DFT results

intermetallic Ni2CuAl [I4/mmm, no. 139] by DFT (r2SCAN) (remark: without LO-TO splitting) => highest phonon wavenumber at q = 0 (without LO–TO splitting) 336 1/cm
ordered Ta1.5Nb0.5Ni [Fmm2, no. 42] by hybrid DFT (HSE06) => DOS within ~0.2 eV of EF 0.760 states/eV per atom
Lu2TeSeH2 [P-6m2, no. 187], superlattice period 1 + 1 by DFT (LDA) => effective mass of electrons 0.22 m0
radium lanthanum bismuth oxide Ra2LaBiO6 [R-3, no. 148] by PET-MAD-S 1.6 (machine-learned potential) => lowest q = 0 optical phonon frequency ν_opt (minus sign if imaginary) 50.87 1/cm
cobalt bismuth selenide CoBiSe [Pmn21, no. 31], same cell size and shape as CoBiTe by HSEsol => calculated Eg 0.00 eV
ZnCd3Te3Se [R3m] by DFT (PBEsol) => C13 30.17 GPa, C33 75.52 GPa, C44 14.02 GPa, ν (Hill average) 0.341, polycrystalline longitudinal sound velocity 3.412 km s⁻¹, speed of sound (shear waves, polycrystal) 1.676 km s⁻¹
MgZn3Se4 [P3m1] by DFT (PBEsol) => effective mass of electrons 0.11 m0
zirconium molybdenum silicide ZrMoSi6 [P4/mmm, no. 123] by BEEF-vdW => volume 14.8 Å3/atom
intermetallic Nb5Hf [C2/m, no. 12] by PET-OMAD-S (machine-learned potential) (remark: without LO-TO splitting) => highest phonon wavenumber at q = 0 (without LO–TO splitting) 180 1/cm
titanium niobium selenide TiNbSe4 [P2/m, no. 10] by optB88-vdW => volume 22.7 Å3/atom
Cs2SeF2BrCl3 [Fmm2, no. 42] by DFT (PBEsol) => maximum zone-centre phonon frequency ω_max of the modelled cell 447.9 1/cm
SnCd2GeN4 [I-4, no. 82] by DFT (LDA) => formation energy from the elements -0.17 eV/atom
AlGaAsSb [P3m1, no. 156] by DFT (PBEsol) => compression modulus 60 GPa
MgRbTeI [P3m1, no. 156] by DFT (r2SCAN) => effective mass of electrons 0.25 m0
lithium tantalum oxide Li3TaO4 [C2/m, no. 12], (001) biaxial strain, ε = -2% by DFT (r2SCAN) => volume 9.0 Å3/atom [experiment: unstrained Li3TaO4 (C2/c): volume 9.43 Å³/atom (293 K, diffraction)]
ordered Hf0.5Ti0.5O2 [I41/amd, no. 141] by HLE16 => calculated Eg 3.36 eV [experiment: Hf0.5Ti0.5O2 (orthorhombic, Pbcn): optical gap 3.42 eV (film, annealed, indirect allowed transition, XPS Hf:Ti 0.38:0.62, optical absorption)]